Simulation summary

| crystal | space group | system | functional | remark | result | lab value |
|---|---|---|---|---|---|---|
| LaCu5 | F-43m | - | DFT (PBEsol) | - | calculated band gap 0.0 eV | LaCu5 (Haucke compound, P6/mmm): band gap 0 eV (a metal, no gap) |
| Ga8P2As4BiSb | I-42m, #121 | - | DFT (PBEsol) | - | formation energy -0.2 eV/atom | - |
| L12 GaFe3 | - | FM configuration | DFT (PBEsol) | - | volume 12 Å³/atom | GaFe3 (Pm-3m): volume 12.67 Å³/atom (diffraction) |
| rhombohedral As | - | 2 GPa | HSE06+D3(BJ) | - | calculated band gap 0.0 eV | As (amorphous) at ambient pressure: band gap 1.18 eV (300 K) |
| UCs2O2Cl4 | C2/m, #12 | (001) biaxial strain, ε∥ = +2.25%, ε⊥ = 0 | MGGAC | doubtful | hole mass (harmonic mean over directions) 5.877 m_e | - |
| C4N5S3 | P-1, #2 | biaxially strained by +1% in the (100) plane | r²SCAN+D3(BJ) | - | density of states within about 0.4 eV of the Fermi level 0.180 states/eV per atom; energy relative to the unstrained cell 0.227 meV/atom; mean in-plane stress, positive in tension 0.296 GPa | - |
| TiMoCo6 | P-6m2 | at 8 GPa | r2SCAN meta-GGA | - | change in volume -2.804 % | - |
| Rh8HfAg3 | P3m1, #156 | - | DFT (PBEsol) | - | bulk modulus 211 GPa | - |
| Zn3BeSe4 | P-43m, #215 | uniaxial strain ε = +3% along [001] | DFT-LDA | - | hole mass (harmonic mean over directions) 0.285 m_e | - |
| SnNbS3Se | P3m1, #156 | - | rVV10 | - | formation energy -0.7 eV/atom | - |
| AgCu | P4/mmm | +2% uniaxial strain along [100], other dimensions held | r2SCAN meta-GGA | - | calculated band gap 0.0 eV | - |
| CuFe2Zr3 | Cmmm, #65 | - | AM05 | - | density of states within about 0.2 eV of the Fermi level 0.715 states/eV per atom | - |
| TaNb6VC4 | P3m1 | - | PET-OMAD-S (machine-learned potential) | - | volume 13 Å³/atom | - |
| MoNbSe4 | R3m, #160 | - | r²SCAN+D3(BJ) | - | lattice constant a 3.382 Å; lattice constant c 76.65 Å; density 6.623 g/cm³; mean distance to the nearest neighbour 2.561 Å; shortest distance from Se to its first shell of neighbours 2.542 Å; longest distance from Se to its first shell of neighbours 2.582 Å | - |
| C7H6N2 | P21, #4 | 1 GPa | HSE06+D3 | - | calculated band gap 4.3 eV | - |
| SnZnBeGeP4 | C2, #5 | - | HSE06 hybrid DFT | - | lattice constant a 7.638 Å; lattice constant b 10.94 Å; lattice constant c 5.401 Å; density 4.055 g/cm³; mean distance to the nearest neighbour 2.282 Å | - |
| Ba3SrNi4O8 | Imm2 | +0.5% uniaxial strain along [001] | r2SCAN meta-GGA | - | lattice constant a 5.661 Å; lattice constant b 9.465 Å; lattice constant c 9.138 Å; density 5.850 g/cm³; mean distance to the nearest neighbour 2.076 Å; shortest distance from O to its first shell of neighbours 1.875 Å | - |
| Ti4HfTe10 | P-3m1, #164 | - | r²SCAN+rVV10 | doubtful: it includes the strain energy of another functional's geometry | formation energy -0.9 eV/atom | - |
| Bi2NiHf6 | P-62m, #189 | - | DFT (PBEsol) | - | volume 21 Å³/atom | - |
| PdFe7 | I4/mmm, #139 | - | DFT (PBEsol) | - | bulk modulus 177 GPa | - |
| RaPtCl6 | R-3m | +1.5% biaxial strain in the (0001) plane, other dimensions held | MN12-SX | - | calculated smallest direct gap 3.352 eV; median energy of the optical transitions 9.418 eV | - |
| cyclohexasulfur (S) | - | biaxially strained by +1.5% in the (0001) plane | HSE06+D3 | doubtful | hole mass (harmonic mean over directions) 2.855 m_e | - |
| SrB2O3F2 | P31m | - | DFT-LDA | doubtful | hole mass (harmonic mean over directions) 1.808 m_e | - |
| K3SiF7 | P4/mbm, #127 | - | DFT (PBEsol) | - | electron effective mass 0.54 m_e | - |